compound & space group & case & method & result & expt. \\
\hline
dehydroxylated pyrophyllite (Al2Si4O11) & P-1 & -0.75% uniaxial strain along [010] & SevenNet-l3i5+D3(BJ) (machine-learned potential) & volume per atom 13.1 Å^3/atom & unstrained Al2Si4O11 (P-1): volume = 13.02 Å³/atom (diffraction) \\
orthorhombic ZrMn₂Ti₃Nb₃Au₃ & Cmm2 & - & r2SCAN meta-GGA & density of states within about 0.4 eV of the Fermi energy 0.856 states/eV per atom; near-EF spin polarization -2.21 %; highest Gamma-point phonon wavenumber of the calculated cell 247.3 1/cm; maximum local spin moment 3.729 Bohr magnetons; E_mix (ref. MnTiNbAu and ZrTiNbAu, both P4mm) 34.68 meV atom⁻¹ & - \\
α-elemental boron & R-3m & +1.5% [11-20] uniaxial strain & HSE06 hybrid DFT & calculated min. direct gap 2.670 eV & B (amorphous): smallest direct gap = 2.08 eV (298 K, onset of direct absorption, tentative assignment, 0.37 um film, optical absorption) \\
tetragonal Ti₃Pt₃Ge₂Pb & I-4m2 & - & r2SCAN meta-GGA & minimum optical phonon frequency ω_min at the Γ point (imaginary modes negative) 67.90 1/cm & - \\